Calculated properties

PdGa (P213)
functional: DFT (LDA)
cell volume per atom: 14.1 A^3/atom
experiment: volume 14.68 Å³/atom (295 K, diffraction)

Sr3RhSn3 (C2/m)
functional: r2SCAN+rVV10
net magnetic moment μ: 0.00 μB per atom

LiHoO2 (P21/c)
functional: DFT (r2SCAN)
remark: 4f moments left out
net magnetic moment μ: 0.00 μB per atom

hexagonal Sc5MgGa3 (P63/mcm), (10-10) facet
functional: DFT (r2SCAN)
non-dissociative H2O adsorption energy with the r2SCAN functional: -0.98 eV

cubic Gd6Zn23 (Fm-3m), (100) facet
functional: DFT (r2SCAN)
surface energy σ: 1.25 J/m2

tetragonal Sr2NiNbO6 (I4/m)
functional: DFT (r2SCAN)
shear modulus G: 67 GPa
Young's modulus (Y): 177 GPa

Be2SnGeAs4 (I-4), V on Sn's site
functional: the study of a defect (r2SCAN, against HSE06's band edges)
defect formation energy at mid-gap under the most favorable growth conditions: 0.99 eV
mid-gap defect formation energy minimised over sites and allowed chemical potentials: 0.99 eV

Ca3CuAg (P21/m), (10-1) surface
functional: r2SCAN+rVV10
surface energy σ: 0.73 J/m2

orthorhombic Nb2RuIr3 (Cmmm), (151) facet
functional: DFT (r2SCAN)
workfunction: 4.68 eV

wurtzite-stannite Cu2ZnGeS4 (Pmn21)
functional: DFT (r2SCAN)
remark: no self-trapped carrier was found
self-trapped hole (STH) binding energy: 0.00 eV

monoclinic CdZn2Se3 (Cc)
functional: hybrid DFT (HSE06)
calculated minimum direct band gap: 2.07 eV
calculated band gap with SOC: 1.93 eV

orthorhombic CaTeO3 (Pnma)
functional: r2SCAN+rVV10
net magnetic moment μ: 0.00 μB per atom

trigonal Zn2Mn2Nb2O9 (P-3c1)
functional: hybrid DFT (HSE06)
calculated minimum direct band gap: 3.58 eV
density: 5.56 g/cm3
energy relative to competing phases: 23 meV per atom

trigonal CdSb4Te7 (P-3m1)
functional: vdW-DF3-opt2
cell volume per atom: 31.7 A^3/atom

orthorhombic Ir2S7 (Pmmn)
functional: r2SCAN+rVV10
cell volume per atom: 21.6 A^3/atom

hemimorphite (Zn4Si2O7(OH)2·H2O)
functional: DD-RSH-CAM with spin-orbit coupling
calculated minimum direct energy gap less the fundamental gap with the dielectric-dependent range-separated hybrid DD-RSH-CAM: 0.26 eV

tetragonal Rb2ZnSnTe4 (I-42m)
functional: DFT (r2SCAN)
high-frequency dielectric constant ε∞ (r2SCAN): 6.22

Li2NiO2 (P-3m1)
functional: r2SCAN+U
formation energy per atom: -1.71 eV/atom

tetragonal Mg28CdZn2SnO32 (I4/mmm)
functional: r2SCANh
formation energy per atom: -2.71 eV/atom

triclinic Fe7Co4Ga (P-1)
functional: DFT (r2SCAN)
surface energy of the most stable facet and termination: 1.55 J/m2
work function of the most stable termination of the lowest-energy surface: 4.46 eV

hexagonal AuGaO2 (P63/mmc)
functional: DFT (r2SCAN)
shear modulus G: 60 GPa
Young's modulus (Y): 162 GPa

tetragonal Ag2AlBO4 (I-4), (100) facet
functional: DFT (r2SCAN)
surface energy σ: 0.73 J/m2

orthorhombic LaYO3
functional: r2SCAN+rVV10
cell volume per atom: 15.1 A^3/atom

tetragonal AgZn2AlSe4 (I-4)
functional: r2SCAN+rVV10
net magnetic moment μ: 0.00 μB per atom